Crystal  Symmetry  System  Functional  Remark  Formation energy from the elements [eV per atom]  lab value
ordered ZnSe0.5Te0.5  P2, no. 3  -  PBE+D3(BJ)  doubtful: it includes the strain energy of another functional's geometry  -0.38  -
Hf2Zr2NbC3N2  Imm2, no. 44  -  rSCAN  doubtful: it includes the strain energy of another functional's geometry  -1.41  -
La2Ni4SiGe3  Amm2  -  PET-OMat-S (machine-learned potential)  -  -0.72  -
AlInGaSb3  P1, no. 1  -  WC  doubtful: it includes the strain energy of another functional's geometry  -0.09  -
ZrSeS2  Pm, no. 6  ultrathin sheet, 1 layer  rev-vdW-DF2  -  -1.25  -
C11b NbSi2  I4/mmm, no. 139  -  PBEsol  doubtful: it includes the strain energy of another functional's geometry  -0.56  NbSi2 (hexagonal, P6222): formation enthalpy = -138.1 kJ/mol (298 K)
NbS2Cl2  C2/m  sheet, 1 layer  PBE+D3(BJ)  -  -1.12  -
CoNiB  Fmmm, no. 69  -  PBEsol  -  -0.32  -
NaC  I4_1/acd, no. 142  -  LDA  doubtful: it includes the strain energy of another functional's geometry  0.44  formation enthalpy = 17.16 kJ/mol for Na2C2 (powder, 298.15 K, National Bureau of Standards selected value from thermochemical measurements)
MoCrC2  P-3m1, no. 164  -  PBEsol  -  -0.02  -
SrLa2O4  Cmcm  -  MACE-MPA-0 (machine-learned potential)  -  -3.33  -
AlIn5N6  P31m, no. 157  -  LDA  doubtful: it includes the strain energy of another functional's geometry  -0.39  -
ScVGe2  Pmn2_1, no. 31  -  PET-OMat-S (machine-learned potential)  -  -0.44  -
Ru2PtNi  P4mm  -  PBE  -  0.02  -
Ti2NbVSi8  Pmm2  -  revTPSS  doubtful: it includes the strain energy of another functional's geometry  -0.59  -
Cu4AgAl  Pm, no. 6  -  LDA  doubtful: it includes the strain energy of another functional's geometry  -0.01  -
ordered CuInS0.5Te0.5Se  C2, no. 5  -  PET-MAD-S 1.6 (machine-learned potential)  -  -0.52  -
MnSiSb2  P3m1, no. 156  -  MACE-MPA-0 (machine-learned potential)  doubtful: it relaxed to a cell whose proportions differ from the given one's by over 8%  0.32  -
Rb3TlGa4Se4Te4  C222  -  rSCAN  doubtful: it includes the strain energy of another functional's geometry  -0.84  -
In2S2Se  C2  -  PBE  -  -0.51  -
SrI2  Pnma, no. 62  -  PET-MAD-S 1.6+D3(BJ) (machine-learned potential)  -  -2.22  SrI2 (Pbca): formation enthalpy = -135.5 kcal/mol (298 K)
tetragonal NaTaO3  -  -  LDA  -  -2.99  NaTaO3 (orthorhombic perovskite, Pnma): formation enthalpy = -1378 kJ/mol (powder, 298 K, oxide melt solution calorimetry with thermochemical cycle)
2H-MoTe2  P6_3/mmc, no. 194  -  LDA  -  -0.29  MoTe2 (P21/m): formation enthalpy = -84 kJ/mol (powder, 298.15 K, quoted from O'Hare and Hope)
Ti3GeS4Se4  -  ultrathin sheet  PET-OMAD-S (machine-learned potential)  -  -0.95  -
K2SiO3  Cmcm  -  SevenNet-0+D3(BJ) (machine-learned potential)  -  -2.39  K2SiO3 (phase not stated): formation enthalpy = -1548.1 kJ/mol (single crystal, 298.15 K, HF solution calorimetry)
TaGeSi  P3_212, no. 153  -  PBE  -  -0.32  -
Ti5NbN6  C2/m, no. 12  -  optB88-vdW  doubtful: it includes the strain energy of another functional's geometry  -1.89  -
PtSeTe  P3m1  -  PW91  doubtful: it includes the strain energy of another functional's geometry  -0.23  -
Sr2Ni2SiGe  Pmm2  -  r2SCAN  doubtful: it includes the strain energy of another functional's geometry  -0.44  -
ordered GeS0.4Te0.6  Cm, no. 8  -  PBE  doubtful: it includes the strain energy of another functional's geometry  -0.13  -
ordered Cd0.5Hg0.5SbS2Cl  Pmn2_1, no. 31  -  LAK  doubtful: it includes the strain energy of another functional's geometry  -0.62  -
LaH3O3  P6_3/m, no. 176  -  WC  doubtful: it includes the strain energy of another functional's geometry  -2.05  formation enthalpy = -1415.5 kJ/mol